r2SCAN+rVV10, from the optical spectrum predicts that Ba2InPb (space group Amm2) has a plasma energy of the free electrons of 1.74 eV.

r2SCANh predicts that LiSO3Cl (space group C2/m) has a net moment of 0.00 μB/atom.

hybrid DFT (HSE06) gives tellurantimony (Sb2Te3) a calculated least direct gap of 0.26 eV.

AMSET in r2SCAN with spin-orbit coupling gives SrPo (space group Fm-3m) (temperature: 300, carriers: holes, doping: 19) a mobility of holes at 300 K by AMSET of 40 cm²/(V s), a Seebeck coefficient with 10¹⁹ holes per cm³ at 300 K by AMSET of 239 μV/K and a peak power factor with holes at 300 K by AMSET of 16.6 μW/(cm K²).

DFT (r2SCAN) predicts that Ga2Te3 (space group Cc) (temperature: 300, grain: 1) has a lattice thermal conductivity along c at 300 K by the Boltzmann equation in r2SCAN of 3.76 W/(m K). Experimentally, Ga2Te3 (α, F-43m) has a thermal conductivity of 0.47 W/(m K) (300 K).

DFT (r2SCAN) gives Ca4Au5Ge3 (space group P-6m2) a width of the hyperbolic range of photon energy of 0.18 eV, a chroma C* of 1, a lightness L* of 73, a redness a* of 1, a yellowness b* of -1 and a least plasma energy over polarisations of 2.84 eV.

r2SCAN+rVV10 gives Sn4S5 (100) (space group I4/m) a surface energy of 0.28 J/m2.

DFT (r2SCAN) predicts that Ga2SnTe (space group I-42d) has a lattice thermal conductivity along a at 300 K by the Boltzmann equation in r2SCAN of 9.18 W/(m K), a lattice thermal conductivity along b at 300 K by the Boltzmann equation in r2SCAN of 9.18 W/(m K), a lattice thermal conductivity along c at 300 K by the Boltzmann equation in r2SCAN of 8.15 W/(m K), a free path beyond which half of the heat is carried at 300 K by the Boltzmann equation in r2SCAN of 154.9 nm, a mean lattice thermal conductivity with one isotope of each element at 300 K by the Boltzmann equation in r2SCAN of 9.00 W/(m K) and a share of the heat-carrying phonons' scattering that is by four-phonon collisions at 300 K by the Boltzmann equation in r2SCAN of 12.7 %.

DFT-PBEsol gives Ni3RhGa4 (space group R3) a shear modulus of 55 GPa and a Young's modulus of 150 GPa.

DFT (r2SCAN) predicts that Ti2NbBi (space group P42/mmc) has a net moment of 0.44 μB/atom.

DFT (r2SCAN) predicts that TmP (space group Fm-3m) (remark: 4f moments left out) has a net moment of 0.00 μB/atom.

DFT (r2SCAN) predicts that Sc5Ge4 (space group Pnma) has an energy of formation of -0.93 eV/atom.

DFT (r2SCAN) predicts that Ag3ZnIn (space group P-1) has a net moment of 0.00 μB/atom.

DFT (r2SCAN) gives Zr4CuO2 (130) (space group Cmcm) a surface energy of 1.62 J/m2.

DFT (r2SCAN) gives ScPd5Te (space group P4/mmm) a net moment of 0.00 μB/atom.

DFT (r2SCAN) gives Sc2Cu3 (space group I4/mmm) a volume of 15.7 Å³/atom.

r2SCAN+U with independent particles and r2SCAN+U's gap predicts that MgV13O18 (space group P1) (gap: own, wavelength: 227, thickness: 500) has a spread of the onset of absorption between polarisations of 0.03 eV, an absorption coefficient at 227 nm of 26.67 per μm, a limiting solar efficiency of a film 500 nm thick of 23.6 % and an electronic permittivity by independent particles of 8.75.

hybrid DFT (HSE06) predicts that BeSiSb2 (space group I-42d) has a calculated band gap of 0.94 eV.

DFT (r2SCAN) gives MgWIr2 (space group P4/mmm) a net moment of 0.00 μB/atom.

B3LYP gives CuAu-ordered In0.5Ga0.5P (space group P-4m2) (remark: without LO-TO splitting) a top optical phonon of 335 cm-1. In the lab, In0.5Ga0.5P (alloy, F-43m) shows a highest zone-centre phonon of 372 cm⁻¹ (infrared transmission).

DFT (r2SCAN) predicts that Li3TbP2 (01-11) (space group P-3m1) has a surface energy of 0.74 J/m2.

DFT (r2SCAN) gives Zr3Cu4Si4 (space group Immm) a phonon-limited resistivity at 300 K of 45.8 μΩ cm.

DFT (r2SCAN) gives Ho5S4 (10-14) (space group R-3m) a surface energy of 0.96 J/m2.

DFT (r2SCAN) predicts that Zr3Ni4As4 (space group Pm) has an energy of formation of -0.85 eV/atom.